Calculated properties

crystal; symmetry; case; experimental value; functional; remark; result
VWTi2C4; R-3m, #166; -; -; vdW-DF3-opt2; doubtful: it includes the strain energy of another functional's geometry; formation energy -0.65 eV per atom
manganese iodide (MnI2); C2/m, #12; -; MnI2 (trigonal, P-3m1): ordered moment 4.6 μB (for Mn, 1.3 K); r2SCAN+D3(BJ); -; "hole mass (harmonic mean over directions) 0.720 m_e; largest spin moment on one atom 4.620 μB"
FeCo4In5; P4/mmm; -; -; r²SCAN; doubtful; volume 15.5 Å³ per atom
VSe3; Cmcm, #63; at 1 GPa; -; rev-vdW-DF2; -; density of states within about 0.2 eV of the Fermi level 0.442 states/eV per atom
YCo2P2; I4/mmm, #139; -; -; r2SCAN-L; doubtful: it includes the strain energy of another functional's geometry; formation energy -0.99 eV per atom
V2MoSn; Ama2; +1.5% biaxial strain in the (010) plane, other dimensions held; -; PET-OMat-S (machine-learned potential); -; "energy relative to the unstrained cell 8.192 meV/atom; mean in-plane stress, positive in tension 5.417 GPa"
PbSnTe2; C2/m, #12; -; -; r²SCAN; -; energy relative to the C2/m order 0.445 meV/atom
Cu2SO3; P21/c, #14; -0.8% biaxial strain in the (010) plane; -; PBEsol; -; theoretical band gap 1.61 eV
CSi7; P-4m2; -; -; PBEsol; -; theoretical band gap 0.00 eV
CuCrO2; P63/mmc; spins up-up-down-down; CuCrO2 (R-3m): ordered moment 2.8 μB (for Cr, give or take 0.2, the largest moment of an elliptical helix, at 5 K, by neutron diffraction, on a single crystal); HLE17; -; largest spin moment on one atom 3.040 μB
ordered AlP0.5Sb0.5; I-42d, #122; -; -; PET-OMat-S (machine-learned potential); -; volume 25.0 Å³ per atom
zinc germanium arsenide (ZnGeAs2); Ama2, #40; -; -; PBEsol; -; "density of states within about 0.4 eV of the Fermi level 0.120 states/eV per atom; energy relative to the I-42d order 33.09 meV/atom"